crystal	space group	case	expt.	theory	remark	result
Cu3GeO4	No. 12	temperature: 300	-	r²SCAN+U	without scattering by spins	lattice thermal conductivity along the most conductive direction at 300 K (BTE, r2SCAN+U) 32.96 W m-1 K-1; orientation-averaged κ_ph at 300 K with all elements monoisotopic (Boltzmann transport, r2SCAN with a Hubbard U correction) 24.80 W m-1 K-1; κ_L along a at 300 K (BTE, r2SCAN+U) 32.56 W m-1 K-1; b-axis lattice thermal conductivity κ_l at T = 300 K from Boltzmann transport theory at the r²SCAN+U level 27.82 W m-1 K-1; phonon thermal conductivity in the c direction at 300 K from the BTE with r2SCAN+U force constants 12.06 W m-1 K-1
anatase titanium dioxide	No. 141	temperature: 300	TiO2 (I41/amd): thermal conductivity 13.9 W/(m K) (film, 345 nm, in the basal plane, 295 K, beam-offset time-domain thermoreflectance)	r²SCAN+U	-	lattice thermal conductivity along the most conductive direction at 300 K (BTE, r2SCAN+U) 13.89 W m-1 K-1; orientation-averaged κ_ph at 300 K with all elements monoisotopic (Boltzmann transport, r2SCAN with a Hubbard U correction) 11.67 W m-1 K-1; Γ_4ph/Γ_total of heat-carrying phonons at 300 K (r2SCAN+U, BTE) 10.4 %; mean free path at which the normalized cumulative κ_ph reaches 0.5 at 300 K in r²SCAN+U BTE calculations 26.3 nm; κ_L along a at 300 K (BTE, r2SCAN+U) 13.89 W m-1 K-1; b-axis lattice thermal conductivity κ_l at T = 300 K from Boltzmann transport theory at the r²SCAN+U level 13.89 W m-1 K-1